Calculated properties

| Compound | Symmetry | Case | Theory | Remark | Result | experiment |
|---|---|---|---|---|---|---|
| AgCu2I4 | P-42m | - | r2SCAN meta-GGA | - | E_f -0.4 eV per atom | - |
| Co4NiPd3Si4 | I-42m | on the lattice of Pt4NiPd3Si4 | HSE06 hybrid DFT | - | net magnetization 0.5 μ_B/atom | - |
| chalcopyrite As2GeMg | - | at 1.5 GPa | LDA+SOC | - | theoretical bandgap 0.8 eV | - |
| Ti3Co2IrAl6 | Cmmm | - | MS0 | - | cell volume per atom 14 Å³ per atom | - |
| Ti2GaAl | Fm-3m | - | MS-B86bl | - | density of states within about 0.2 eV of the Fermi energy 1.102 states/eV per atom; Fermi velocity averaged over the Fermi surface 2.824 10⁵ m/s | - |
| ordered Hf0.75Zr0.25 | Pm-3m | - | SOGGA | - | cell volume per atom 22 Å³ per atom | - |
| ordered GaP0.25As0.25Sb0.5 | Pmm2 | - | r2SCAN meta-GGA | - | electron effective mass 0.05 m_e | - |
| CdHgTe2 | P-4m2 | 1 + 1 superlattice | DFT-LDA | - | cell volume per atom 33 Å³ per atom | - |
| NbSi2 | Cmcm | - | DFT (PBEsol) | - | theoretical bandgap 0.0 eV | NbSi2 (P6222): band gap 0 eV (a metal, no gap) |
| Co2MnPd | P4mm | at 9 GPa | DFT (PBEsol) | - | density of states within about 0.2 eV of the Fermi energy 0.964 states/eV per atom; Fermi velocity averaged over the Fermi surface 2.603 10⁵ m/s; spin polarization near EF -6.67 %; max. atomic spin moment ms 3.250 Bohr magnetons | - |
| As2B3InSb2 | R3m | - | r2SCAN+D3(BJ) | - | density of states within about 0.2 eV of the Fermi energy 0.118 states/eV per atom | - |
| HgSeSn3Te3 | Amm2 | - | r2SCAN meta-GGA | - | density 6.706 g/cc; ⟨dNN⟩ 2.890 Å; length of lattice vector a 4.458 Å; cell parameter along the b axis 12.00 Å; c 9.425 Å; average Hg-site bond length (6 nearest neighbors) 3.285 Å | - |
| Cl4Cs2RbTl | I4/mmm | +1% uniaxial strain along [001] | r2SCAN meta-GGA | - | strain energy Es 0.418 meV per atom; σ_uniaxial (tensile > 0) 0.336 GPa | - |
| RhRuSnZn | F-43m | - | HISS | - | theoretical bandgap 0.0 eV | - |
| Ta2SiGe3 | Cm | - | r2SCAN meta-GGA | - | cell volume per atom 16 Å³ per atom | - |
| CoSb3 | Im-3 | at 0.5 GPa | r2SCAN meta-GGA | - | cell volume per atom 23 Å³ per atom | CoSb3 (Im-3) at ambient pressure: volume 23.69 Å³/atom (diffraction) |
| H2NNa | C2 | - | MACE-MPA-0 (machine-learned potential) | - | E_f -0.4 eV per atom | H2NNa (Fddd): formation enthalpy -123.8 kJ/mol (298.15 K) |
| AlPd | P213 | +2% biaxial strain in the (001) plane, other dimensions held | PET-MAD-S 1.6 (machine-learned potential) | - | strain energy Es 10.75 meV per atom; ⟨σ∥⟩ (tension positive) 5.728 GPa | - |
| BeZn4Se3Te2 | Imm2 | - | DFT (PBEsol) | - | mh* (harmonic average over directions) 0.231 m_e; polycrystalline shear modulus in the Voigt-Reuss-Hill approximation 29.27 GPa; Hill-averaged Young's modulus 75.62 GPa; Poisson's ratio (Voigt–Reuss–Hill average) 0.292; longitudinal acoustic velocity (polycrystalline average) 4.283 km/s | - |
| GaAlSb2 | Pmm2 | - | PET-OMat-S (machine-learned potential) | - | polycrystalline shear modulus in the Voigt-Reuss-Hill approximation 28.99 GPa; Hill-averaged Young's modulus 72.27 GPa; Poisson's ratio (Voigt–Reuss–Hill average) 0.247; HV (empirical estimate) 4.377 GPa; longitudinal acoustic velocity (polycrystalline average) 4.287 km/s; isotropic aggregate VS 2.486 km/s | Al0.5Ga0.5Sb (alloy, F-43m): Knoop hardness 335 kgf/mm² (polycrystal) |
| ordered MgSiP0.5Sb0.5As | C2 | +1.5% biaxial strain in the (001) plane | r2SCAN meta-GGA | without LO-TO splitting | highest optical phonon frequency at Γ 434 1/cm | - |
| AuCl2CsIRb3 | Pm | - | vdW-DF-cx | doubtful | mh* (harmonic average over directions) 1.892 m_e | - |
| AsBeHSr | P3m1 | - | DFT (PBEsol) | - | C13 28.87 GPa; C33 96.86 GPa; C44 54.96 GPa; Poisson's ratio (Voigt–Reuss–Hill average) 0.177; longitudinal acoustic velocity (polycrystalline average) 5.419 km/s; isotropic aggregate VS 3.396 km/s | - |
| F6LiRu | P312 | +2% biaxial strain in the (11-20) plane | r2SCAN meta-GGA | - | cell volume per atom 12 Å³ per atom | - |